Computed values

Formula  Symmetry  System  Method  Result  expt.
GeO6Ru2  P21/c, #14  -  r²SCAN  largest atomic moment 0.90 μB; magnetisation 0.00 T; size of the spin polarisation at Fermi level 0.00 %  -
GeNaS4Sc  C2/m, #12  gap: G0W0, wavelength: 589, thickness: 500  r2SCAN with independent particles and G0W0's gap, at long wavelengths  long-wave refractive index by independent particles 2.17; long-wave birefringence by independent particles 0.173  -
intermetallic LaPtAu  P-62m, #189  -  r²SCAN  magnetic moment 0.00 μB per atom  -
magnesium manganese oxide (Mg5Mn3O8)  R-3m, #166  -  r2SCAN+U  volume 9.9 Å³ per atom  -
AlSbO4  R32  -  diffusion Monte Carlo on cohesion (with LDA's fixed nodes)  cohesive energy by diffusion Monte Carlo 4.95 eV per atom  -
CaCd3Na4O10Zr2  P-1, #2  -  HSE06  volume 12.8 Å³ per atom  -
iron palladium silicide (Fe2PdSi2)  C2/m, #12  -  r²SCAN  bulk modulus 133 GPa  -
copper gold oxide (CuAu2O4)  Cmmm, #65  -  r²SCAN  density 8.66 g/cm³; cohesive energy 3.42 eV/atom  -
vanadium manganese carbide (V3Mn2C4)  P-3m1, #164  (01-13)-oriented surface  r²SCAN  work function 4.25 eV  -
platinum titanium oxide (Pt2TiO6)  Cmmm, #65  -  HSE06  theoretical band gap 1.00 eV  -
AsCd3Cr8InS15  Pm, #6  -  r²SCAN  largest atomic moment 2.83 μB; magnetisation 0.51 T; lead of parallel spins over the best other order 8 meV per magnetic atom  -
chromium telluride (Cr5Te6)  P-31m, #162  (11-21)-oriented surface  r²SCAN  work function 4.84 eV  -
Lu2NiIn2Sn4  Cmmm  (130) surface, no spin  r²SCAN  work function 4.28 eV  -
iron cobalt arsenide (FeCoAs2)  P21/m, #11  -  r²SCAN  volume 13.5 Å³ per atom  -
uranium silicide (U3Si)  P42/mmc, #131  spin-restricted  r²SCAN  density 15.52 g/cm³; cohesive energy 5.22 eV/atom; states at Fermi level 2.507 per eV per atom  U3Si (I4/mcm): density 15.3 g/cm³ (theoretical density)
copper vanadium oxide (Cu2VO3)  P21, #4  -  r2SCAN+U  theoretical least direct gap 0.28 eV  -
AlFMoO4  C2/c, #15  -  G0W0@r2SCAN  theoretical excess of the least direct gap over the band gap by G0W0, before the exciton 0.12 eV  -
B24Br6FN22O2Sb5  P1, #1  -  HSE06  theoretical band gap 1.19 eV  -
CdMnGeO4  Pnma  (100) surface  r2SCAN+U+rVV10  surface energy 1.13 J/m²  -
lanthanum vanadium oxide (LaV3O6)  C2/m, #12  -  HSE06  theoretical band gap 2.41 eV  -
Cu4(SO4)Se  P213  -  r2SCAN+rVV10  volume 14.1 Å³ per atom  -
Cu3Co4O7  P3m1  -  r2SCAN+U  density 6.32 g/cm³; energy above competing phases 36 meV/atom  -
lithium manganese nitride (Li2MnN2)  Ibam, #72  -  r²SCAN  volume 10.0 Å³ per atom  -
TiRu2P3  P212121  -  r2SCAN+rVV10  theoretical band gap 0.00 eV  -
gold selenide (AuSe3)  P2/c, #13  spin-restricted  optB86b-vdW  density 7.59 g/cm³; states at Fermi level 0.067 per eV per atom  -
cobalt manganese selenide (Co4MnSe8)  F-43m, #216  -  r²SCAN  volume 19.4 Å³ per atom  -
phase II Na2O4S  -  -  r²SCAN  volume 12.3 Å³ per atom  Na2O4S (Cmcm): volume 12.57 Å³/atom (diffraction)
MgWMo2Se6  P-1  -  r2SCAN+rVV10  theoretical band gap 0.00 eV  -
Mg3VN2Se2  P21/c  -  r2SCAN+rVV10  largest atomic moment 0.53 μB; magnetisation 0.00 T  -
titanium sulfide (Ti2S3)  P21/m, #11  -  r2SCAN+rVV10  formation energy -1.64 eV per atom  -
Zn3TeO6  C2  -  r²SCAN  formation energy -1.43 eV per atom  -
hafnium germanide (Hf6Ge)  Iba2, #45  -  r²SCAN  formation energy -0.25 eV per atom  -